Formula & Space group & Case & observed & Functional & Remark & Result \\
\hline
Ag2 In5 & No. 12 & at the lattice parameters of Cu$_2$In$_5$ & - & HSE06 & - & theoretical energy band gap 0.0 eV \\
In2 S3 & No. 8 & - & - & PBEsol & - & average electron effective mass 0.24 m_0 \\
Lu1 Na1 Te2 & No. 166 & - & - & rSCAN & - & theoretical min. direct gap 2.739 eV \\
Ge1 O8 Sr1 V2 & No. 147 & - & - & PBEsol & - & formation energy per atom -2.4 eV per atom \\
C$_{10}$H$_3$Br$_2$Cl$_2$IN$_2$ & No. 1 & - & a = 6.89, b = 9.064, c = 11.774 Å (single crystal, 110 K, single-crystal X-ray diffraction, on the paper's own axes) & r2SCAN+D3(BJ) & - & a-axis lattice constant 6.865 Å; cell length b 9.053 Å; c-axis lattice parameter 11.76 Å; density 2.538 g cm⁻³; average nearest-neighbour interatomic distance 1.403 Å; shortest N nearest-neighbour distance 1.319 Å \\
Ga5 N4 Sb1 & No. 160 & +1% isotropic strain within the (0001) plane & - & r2SCAN+rVV10 & - & atomic volume 15 Å3/atom \\
Co1 Ir1 Mg1 Sn1 & No. 216 & - & - & r2SCAN & - & net magnetic moment μ 0.3 μ_B/atom \\
MgLi2SiS4 & I-42m & - & - & HSE06 & - & theoretical energy band gap 4.3 eV \\
Pb2Mo2NO5 & P4/mmm & - & - & MACE-MPA-0 (machine-learned potential) & - & Hill shear modulus 45.68 GPa; Young's modulus (Voigt–Reuss–Hill average) 124.9 GPa; elastic tensor component C$_{11}$ 199.8 GPa; elastic tensor component C$_{12}$ 148.9 GPa; elastic tensor component C$_{13}$ 120.3 GPa; elastic tensor component C$_{33}$ 231.8 GPa \\
PuS & P63/mmc & started as wurtzite & PuS (Fm-3m): formation enthalpy = -105 kcal/mol, or -2.2766 eV/atom (298 K) & LDA & doubtful: it includes the strain energy of another functional's geometry & formation energy per atom -1.5 eV per atom \\
Li1 Mg1 Si2 Sr1 & No. 131 & at the lattice parameters of SrMgZnSi$_2$ & - & PBEsol & - & bulk modulus 59 GPa \\
Hf7Si & I4/mmm & - & - & LAK & - & density of states N(E) averaged over approximately E$_F$ ± 0.2 eV 0.813 states/eV per atom \\
C$_2$H$_6$N$_{10}$O$_2$ & No. 2 & - & - & HSE06+D3(BJ) & without LO-TO splitting & highest-frequency Γ mode without LO–TO splitting 3031 cm-1 \\
As3 Sb1 Se6 & No. 11 & - & - & r2SCAN+rVV10 & - & theoretical min. direct gap 0.783 eV \\
Al2 S1 Se1 & No. 187 & - & - & PET-OMAD-S+D3(BJ) (machine-learned potential) & - & atomic volume 22 Å3/atom \\
Cu2 In1 Lu1 Ni2 & No. 115 & - & - & PET-OMat-S (machine-learned potential) & - & minimum optical phonon frequency ω$_{min}$ at the Γ point (imaginary modes negative) 68.97 cm-1 \\